DFT results

When Ge1 Os4 Si3 (R3, No. 146) (+3% biaxial strain in the (11-20) plane, other dimensions held) is calculated with DFT (PBEsol) (remark: doubtful), the m<sub>e</sub>* is 1.47 m_0.

When Ba1 O6 Pb1 Sn1 Sr1 (P3m1, No. 156) is calculated with DFT (PBEsol), the m<sub>e</sub>* is 0.44 m_0.

When Co3 Cu3 In1 Ni1 (P-6m2, No. 187) is calculated with LAK, the theoretical band-gap energy is 0.00 eV.

When NbSiC2 (Pm) (+3.6% biaxial strain in the (001) plane) is calculated with PET-OMAD-S (machine-learned potential), the atomic volume is 12.4 Å^3/atom.

When O9 Pb3 Sn1 Ti2 (P4/mmm, No. 123) is calculated with PBE+U, the minimum optical phonon frequency ω<sub>min</sub> at the Γ point (imaginary modes negative) is -144.1 1/cm.

We ran DFT (PBEsol) on Bi1 Cd1 Li1 (P4/nmm, No. 129) (on the lattice of MgLiBi) (remark: without LO-TO splitting) and found that its highest optical phonon frequency at Γ is 310 1/cm.

We ran PBE+D3(BJ) on Bi2 Se1 Te2 (R3m, No. 160) (-1.6% uniaxial strain along [1-100]) and found that its unit-cell parameter a is 4.262 Å, its lattice parameter c is 29.71 Å, its theoretical density is 7.936 g/cm^3, its avg. NN distance r<sub>NN</sub> is 3.012 Å, its shortest bond length from Bi to its first coordination sphere is 2.892 Å and its largest Bi–ligand distance in the first coordination shell is 3.261 Å. As measured, unstrained Bi2 Se1 Te2 (kawazulite, R-3m) has a density of 7.5 g/cm³.

When hafnium zirconate (Pmmn, No. 59) (+1% uniaxial strain along [010]) is calculated with DFT (PBE), the largest Zr–ligand distance in the first coordination shell is 2.085 Å and the mean lateral strain ε<sub>lat</sub> is -0.334 %.

When bridgmanite (magnesium metasilicate) (-0.75% uniaxial strain along [100]) is calculated with DFT (PBEsol), the hole effective mass (harmonic mean over directions) is 1.408 m_0, the strain energy is 0.706 meV per atom and the σ<sub>uniaxial</sub> (tensile > 0) is -3.433 GPa.

We ran DFT (PBE) on B5AlSb6 (P3m1) and found that its heat of formation is 0.38 eV per atom.

When Al2 As4 B1 Ga1 (Cm, No. 8) (+2.4% uniaxial strain along [100], other dimensions held) is calculated with HSE06@PBE, the theoretical direct band gap is 0.909 eV.

We ran RPBE on cubic trihafnium tetranitride (I-43d, No. 220) (+2% biaxial strain in the (111) plane) and found that its hole effective mass (harmonic mean over directions) is 0.523 m_0.

When HfTiSi2O8 (Pmmm) (-1.5% biaxial strain in the (010) plane) is calculated with PET-OMAD-S+D3(BJ) (machine-learned potential), the strain energy is 9.617 meV per atom and the half-trace of the in-plane stress tensor (compression negative) is -11.05 GPa.

When CuAu-ordered GaAlAs<sub>2</sub> (P-4m2, No. 115) (+3% uniaxial strain along [100], other dimensions held) is calculated with DFT-LDA, the avg. NN distance r<sub>NN</sub> is 2.446 Å, the shortest bond length from As to its first coordination sphere is 2.445 Å and the largest As–ligand distance in the first coordination shell is 2.469 Å.

We ran DFT (PBEsol) on bismuth tetroxide (P4<sub>2</sub>/mnm, No. 136) (started as rutile) and found that its atomic volume is 15.4 Å^3/atom. In experiments on BiO2 (P21/m), the volume is 23.80 Å³/atom (298 K, diffraction).

When F2 Lu1 Se2 Y1 (R-3m, No. 166) (+1.6% biaxial strain in the (0001) plane, other dimensions held) is calculated with DFT (PBEsol), the hole effective mass (harmonic mean over directions) is 0.421 m_0, the strain energy is 5.335 meV per atom and the half-trace of the in-plane stress tensor (compression negative) is 2.669 GPa.

When cuprous chloride (P4<sub>2</sub>/ncm, No. 138) is calculated with PET-MAD-S 1.6+D3(BJ) (machine-learned potential), the atomic volume is 20.7 Å^3/atom. In the lab, CuCl (P63mc) shows a volume of 21.25 Å³/atom (diffraction).

We ran DFT (PBE) on Pt1 Si2 Ti1 (Pmmm, No. 47) and found that its near-Fermi-level density of states (DOS, window half-width ≈ 0.2 eV) is 0.562 states/eV per atom and its avg. Fermi velocity v<sub>F</sub> is 4.513 10⁵ m/s.

We ran MACE-MPA-0+D3(BJ) (machine-learned potential) on zirconium orthosilicate (I4<sub>1</sub>md, No. 109) and found that its heat of formation is -3.04 eV per atom. When ZrSiO4 (phase not stated) is measured, the formation enthalpy is -2023.8 kJ/mol (298 K).

When C2 Nb1 Ta1 (C2/m, No. 12) is calculated with r2SCAN meta-GGA, the atomic volume is 11.2 Å^3/atom.

When Ag1 Cu1 S2 (P2<sub>1</sub>/c, No. 14) (+1.2% biaxial strain in the (001) plane) is calculated with PBE+D3, the near-Fermi-level density of states (DOS, window half-width ≈ 0.2 eV) is 0.396 states/eV per atom.

We ran MACE-MPA-0 (machine-learned potential) on Hg2ZnS3 (P3m1) (remark: without LO-TO splitting) and found that its highest optical phonon frequency at Γ is 293 1/cm.

When Ba3Zr2TiO9 (P4/mmm) is calculated with DFT (PBEsol) (remark: doubtful), the hole effective mass (harmonic mean over directions) is 1.246 m_0.

We ran PET-OMat-S (machine-learned potential) on BaSrTi2O6 (P4/mmm) (+1% uniaxial strain along [001], other dimensions held) and found that its strain energy is 1.082 meV per atom and its σ<sub>uniaxial</sub> (tensile > 0) is 2.714 GPa.

We ran r2SCAN meta-GGA on Pb2 Pd2 Yb1 (I4/mmm, No. 139) (at 4.5 GPa) and found that its near-Fermi-level density of states (DOS, window half-width ≈ 0.2 eV) is 0.409 states/eV per atom.

We ran DFT (PBE) on Pb2SO5 (C2/m) (-2% uniaxial strain along [010]) and found that its atomic volume is 16.5 Å^3/atom. Measurements on unstrained Pb2SO5 (C2/m) find a volume of 15.61 Å³/atom (diffraction).

When nickel monosilicide (Pmmn, No. 59) (-1.2% uniaxial strain along [010]) is calculated with DFT-LDA, the minimum optical phonon frequency ω<sub>min</sub> at the Γ point (imaginary modes negative) is 193.2 1/cm.

When C2 Ge3 Si1 (P3m1, No. 156) is calculated with GFN1-xTB (tight binding), the atomic volume is 16.6 Å^3/atom.

We ran r2SCAN meta-GGA on Ge4ScBi3Te10 (Pm) (+1.5% biaxial strain in the (001) plane, other dimensions held) and found that its half-trace of the in-plane stress tensor (compression negative) is 1.361 GPa.

When lithium iodide (P6<sub>3</sub>mc, No. 186) is calculated with PET-MAD-S 1.6 (machine-learned potential), the atomic volume is 32.6 Å^3/atom. As measured, LiI (Fm-3m) has a volume of 27.00 Å³/atom (diffraction).

When F1 P1 Sn1 (P-6m2, No. 187) is calculated with PET-MAD-S 1.6 (machine-learned potential), the minimum optical phonon frequency ω<sub>min</sub> at the Γ point (imaginary modes negative) is -120.1 1/cm.

We ran DFT (PBE) on S1 Se2 Sn3 (P-3m1, No. 164) and found that its atomic volume is 26.7 Å^3/atom.